DFT results

Ca2AgBiS4 [P2/m] by r2SCAN → shear sound speed (polycrystalline) 2.534 km/s, elastic Debye temperature θ_D 296.4 K
Rh-In compound RhIn2 [Fmmm] by r2SCAN → shear sound speed (polycrystalline) 2.202 km/s, elastic Debye temperature θ_D 265.7 K
Gd-Ag-In compound GdAg2In [Pm-3m] by PET-OMat-S (machine-learned potential) → shear sound speed (polycrystalline) 1.291 km/s, elastic Debye temperature θ_D 153.5 K
Pt4Mn3Fe [I4/mmm], on the lattice of Ni4Mn3Fe by r2SCAN (remark: doubtful: it relaxed to a cell whose proportions differ from the given one's by over 8%) → shear sound speed (polycrystalline) 2.275 km/s, elastic Debye temperature θ_D 332.9 K
SeO2 [Fm-3m] by optB88-vdW → shear sound speed (polycrystalline) 3.147 km/s, elastic Debye temperature θ_D 465.0 K
La2FeIr4Sn3 [P-4m2], on the lattice of La2FeIr4Ge3 by r2SCAN → shear sound speed (polycrystalline) 1.918 km/s, elastic Debye temperature θ_D 244.7 K
Cu2CdSnS2Se2 [P1], P1 ordering, 50% unlike pairs by PET-MAD-S 1.6 (machine-learned potential) → shear sound speed (polycrystalline) 2.058 km/s, elastic Debye temperature θ_D 242.6 K
hexagonal FeGe [P6/mmm] by HSE06 → shear sound speed (polycrystalline) 2.980 km/s, elastic Debye temperature θ_D 392.8 K; vs experiment: FeGe (cubic B20, P213): Debye temperature = 390 K (single crystal, calorimetric, low-temperature specific heat)
Pb2LaBiO6 (lead lanthanum bismuth oxide) [C2/m] by PBEsol (remark: doubtful: two programs disagree under PBEsol) → shear sound speed (polycrystalline) 2.075 km/s, elastic Debye temperature θ_D 273.0 K
Mg3Nb2O8 (magnesium niobium oxide) [C2/m] by PBEsol → shear sound speed (polycrystalline) 3.577 km/s, elastic Debye temperature θ_D 523.0 K
Ir7Sn [Fm-3m] by PBEsol → shear sound speed (polycrystalline) 2.967 km/s, elastic Debye temperature θ_D 402.0 K
V-Ir-Rh-Co compound VIrRhCo [Pmmm] by PBEsol → shear sound speed (polycrystalline) 3.734 km/s, elastic Debye temperature θ_D 531.5 K
CsPH [P1] by r2SCAN → shear sound speed (polycrystalline) 1.040 km/s, elastic Debye temperature θ_D 109.1 K
AgHg2InSe2S2 [Pc] by PET-OMat-S (machine-learned potential) → shear sound speed (polycrystalline) 1.562 km/s, elastic Debye temperature θ_D 172.3 K
ordered Rb2Zr0.5Ti0.5P2 [I222] by r2SCAN → shear sound speed (polycrystalline) 1.718 km/s, elastic Debye temperature θ_D 178.3 K
ordered Mg0.25Hg0.25Zn0.5S0.75Se0.25 [Cm] by PBEsol → shear sound speed (polycrystalline) 2.103 km/s, elastic Debye temperature θ_D 250.1 K